Computed values

r²SCAN+rVV10 run on K2S2 (P-62m) finished: volume = 29.8 Å³ per atom
DFT-r2SCAN run on Ba2TbTaO6 (I4/m) finished: volume = 15.2 Å³ per atom
DFT-r2SCAN run on L21 SnMnNi₂ finished: volume = 13.6 Å³ per atom; vs measured: volume 13.85 Å³/atom (diffraction)
DFT-r2SCAN run on orthorhombic HgHf₃B₄ (No. 47) finished: volume = 12.6 Å³ per atom
DFT-r2SCAN run on hexagonal AlBaKF₆ (No. 186) finished: volume = 14.1 Å³ per atom
r²SCAN+rVV10 run on α-BiBr finished: volume = 34.6 Å³ per atom; vs measured: volume 33.90 Å³/atom (diffraction)
r²SCAN+rVV10 run on hexagonal Tc₃BaAs₃ (No. 176) finished: volume = 21.4 Å³ per atom
r²SCAN+rVV10 run on cubic ZrGe (No. 225) finished: volume = 20.3 Å³ per atom